Calculations on triclinic CuBi₂CsCl₈ in P-1, No. 2 with r2SCAN+rVV10 yield a formation energy of -1.28 eV per atom. With r²SCAN, we obtain for a substitutionally disordered alloy of BₓMo₁₋ₓP (x = 0.969) in F-43m, No. 216 a formation energy of -0.41 eV per atom. Calculations on a substitutionally disordered alloy of VNbGaC in P6₃/mmc, No. 194 with r²SCAN yield a formation energy of -0.56 eV per atom. With r2SCAN+rVV10, we obtain for tsumoite (BiTe) a formation energy of -0.23 eV per atom. When it is measured, the formation enthalpy is -34 kJ/mol (298 K, EMF of concentration cells). With r2SCAN+rVV10, we obtain for 2H-MoS₂ a formation energy of -0.99 eV per atom. Experimentally, it has a formation enthalpy of -275.7 kJ/mol (298 K). With r²SCAN, we obtain for NiPt5 in Cmmm a formation energy of -0.07 eV per atom. Calculations on a random alloy of B0.927Ga0.073As in F-43m with r²SCAN yield a formation energy of -0.08 eV per atom. Calculations on a random alloy of Pt3In0.5Zr0.5 in Pm-3m with r²SCAN yield a formation energy of -0.81 eV per atom.